Compound & Symmetry & System & Theory & Cell volume per atom [Å³/atom] & experimental value \\
\hline
V & Im-3m & - & DFT (PBE) & 13 & volume = 13.85 Å³/atom (diffraction) \\
wurtzite GaN & P63mc & -2.25% biaxial strain in the (0001) plane & DFT (PBEsol) & 11 & unstrained GaN (P63mc): volume = 11.52 Å³/atom (diffraction) \\
A15 Mo3Ge & Pm-3n & - & MACE-MPA-0 (machine-learned potential) & 15 & - \\
cristobalite-like boron phosphate & - & +2% biaxial strain in the (100) plane & PBEsol+D3 & 10 & unstrained BPO4 (I-4): volume = 10.38 Å³/atom (diffraction) \\
AgMo$_3$ & Pm-3n, No. 223 & - & r2SCAN meta-GGA & 16 & - \\
B1 niobium monocarbide & - & -0.8% biaxial strain in the (001) plane & PET-OMat-S (machine-learned potential) & 11 & unstrained NbC (Fm-3m): volume = 11.16 Å³/atom (diffraction) \\
indium phosphide & - & -2% biaxial strain in the (110) plane & DFT (PBEsol) & 25 & unstrained InP (F-43m): volume = 25.27 Å³/atom (diffraction) \\
InN & Cmc21 & - & DFT (PBE) & 16 & InN (P63mc): volume = 15.39 Å³/atom (diffraction) \\
cubic boron arsenide & - & - & revPBE & 14 & volume = 13.63 Å³/atom (diffraction) \\
RuSiO4 & I41md & - & DFT-LDA & 9 & - \\
AlCu$_2$Ti & Fm-3m, No. 225 & at 16 GPa & EAM (force field) & 13 & AlCu2Ti (Fm-3m) at ambient pressure: volume = 13.66 Å³/atom (diffraction) \\
GaInN$_2$ & P3m1, No. 156 & -2% biaxial strain in the (0001) plane & GFN1-xTB (tight binding) & 15 & - \\